According to rVV10, C<sub>20</sub>H<sub>18</sub> (C2, monoclinic) (biaxially strained by +2.4% in the (001) plane) has a volume per atom of 8.9 Å³/atom. Experimentally, unstrained C20H18 (C2) has a volume of 9.16 Å³/atom (130 K, diffraction).
At the DFT-r2SCAN level, MgPtNiIn (F-43m, cubic) (+1% uniaxial deformation along [111]) shows a calculated band gap of 0.00 eV.
At the SevenNet-l3i5+D3(BJ) (machine-learned potential) level, NaLiTa<sub>2</sub>O<sub>6</sub> (R3, rhombohedral) (ordered, space group R3, 46% unlike pairs) shows an energy relative to the R3 ordering with 100% unlike pairs of 21.70 meV per atom.
According to DFT-HSE06, Hg<sub>3</sub>Be<sub>2</sub>S<sub>5</sub> (R3m, rhombohedral) (-3% uniaxial deformation along [0001]) has a calculated band gap of 1.27 eV.
At the r2SCAN0 level, rhombohedral BiFeO3 (R3c) (+5.4% shear strain between [1-100] and [11-20]) shows a total magnetic moment per atom of 0.00 μB/atom. Experimentally, BiFeO3 (perovskite) has a saturation moment per atom of 0.01 μB (in a saturating field, 5 K, weak ferromagnetism of canted antiferromagnet, epitaxial film, SQUID magnetometry).
At the DFT-PBEsol level, B<sub>2</sub>Al<sub>5</sub>As<sub>4</sub>Bi<sub>3</sub> (R3m, rhombohedral) shows a volume per atom of 23.6 Å³/atom.
At the DFT-r2SCAN level, Nb<sub>4</sub>B<sub>2</sub>GeSe (P-6m2, hexagonal) shows an E<sub>f</sub> of -0.71 eV atom⁻¹.
At the DFT-PBEsol level, Ga<sub>5</sub>Al<sub>3</sub>PSb<sub>7</sub> (Pmm2, orthorhombic) (remark: doubtful: the gap is so narrow that the bands may be inverted) shows a hole effective mass m<sub>h</sub>* harmonically averaged over directions of 0.079 m0.